Calculated properties

formula; symmetry; system; functional; remark; volume [Å³/atom]; expt.
AgNO2; Imm2; -1.2% axial strain in the [100] direction; DFT (LDA); -; 12; unstrained AgNO2 (Imm2): volume 14.10 Å³/atom (diffraction)
Ti8CN3; P2/m; at 12 GPa; GFN1-xTB (tight binding); doubtful: it relaxed to a cell whose proportions differ from the given one's by over 8%; 12; -
FeCu2PtNi4; P4mm; -; MACE-MPA-0 (machine-learned potential); -; 12; -
HfCo2; Fd-3m; -; DFT (LDA); -; 13; volume 13.68 Å³/atom (diffraction)
simple cubic Sn; -; -; MS2; -; 28; Sn (I41/amd): volume 27.05 Å³/atom (diffraction)
Pb3ZrTi2O9; Pmm2; (001) plane strained biaxially by +1%; DFT-PBEsol; -; 13; -
In3Ga2AlP6; P3m1; -; DFT-PBEsol; -; 23; -
YSc2In2N5; Cm; (001) plane strained biaxially by -1%; MACE-MPA-0 (machine-learned potential); -; 13; -
MgNiZn; Imma; -; DFT-PBEsol; -; 14; -
In5GaN6; Pmm2; -; GFN1-xTB (tight binding); -; 16; -
Ti4CN3; Pm-3m; -; PET-OMat-S (machine-learned potential); -; 10; -
GeSi4C4Sn; P3m1; at 4 gigapascals; GFN1-xTB (tight binding); -; 13; -